Within SCAN, a 2D sheet of Re2HfMoS4Se4 (remark: doubtful) is found to have an electron affinity of 4.7 eV. YBaPI2 (P-6m2) (at a pressure of 6 GPa) was studied in rVV10, where its calculated direct band gap equals 0.375 eV. SnGeSi2O8 (P3) (at 4 GPa) was studied in PET-OMat-S (machine-learned potential), where its cell volume per atom equals 17 A^3/atom. tetragonal PbTiO3 was studied in GW (G0W0 from LDA), where its calculated band gap equals 3.5 eV. Ag2Zn (I4/mmm) was studied in r2SCAN meta-GGA, where its near-Fermi-level density of states (DOS, window half-width ≈ 0.2 eV) equals 0.277 states/eV per atom and its mean magnitude of the group velocity on the Fermi surface equals 11.89 10⁵ m/s. Ag2Li4BiSb (P4/nmm) (+1% [100] uniaxial strain) was studied in PET-OMat-S (machine-learned potential), where its elastic strain energy equals 0.279 meV atom⁻¹ and its uniaxial stress σ (positive in tension) equals 0.475 GPa. AlAs (at a pressure of 4 GPa) was studied in GGA-PBE, where its static dielectric constant equals 11. As measured, AlAs (F-43m) at ambient pressure has a static permittivity of 10.06 (300 K, derived from the measured refractive index). Within PBE+D3(BJ), ordered GaSe0.875S0.125 (P3m1) is found to have a lattice parameter a of 3.760 Å, a cell parameter along the c axis of 31.61 Å, a theoretical density of 4.904 g/cm^3, an avg. NN distance r_NN of 2.456 Å, a shortest Ga nearest-neighbour distance of 2.400 Å and a longest Ga–X distance (X = first-shell neighbor) of 2.478 Å. Within GGA-PBEsol, HfTi2NiSi4 (Pm) (-0.75% biaxial strain in the (100) plane) is found to have a calculated band gap of 0.0 eV. perovskite-type LaRh3B (at a pressure of 4 GPa) was studied in GGA-PBE, where its lattice parameter a equals 4.259 Å, its theoretical density equals 9.856 g/cm^3, its avg. NN distance r_NN equals 2.306 Å and its average distance from the Rh site to its 2 nearest neighbors equals 2.129 Å. As measured, LaRh3B (cubic perovskite, Pm-3m) at ambient pressure has a = 4.252 Å (300 K, powder XRD). ScInSn (F-43m) was studied in r2SCAN meta-GGA, where its near-Fermi-level density of states (DOS, window half-width ≈ 0.2 eV) equals 0.967 states/eV per atom and its mean magnitude of the group velocity on the Fermi surface equals 4.340 10⁵ m/s. Within SevenNet-0 (machine-learned potential), hexagonal La2O2S (P-3m1) ((10-10) biaxial strain, ε = +2.4%) is found to have a cell volume per atom of 20 A^3/atom. As measured, unstrained La2O2S (P-3m1) has a volume of 19.70 Å³/atom (diffraction).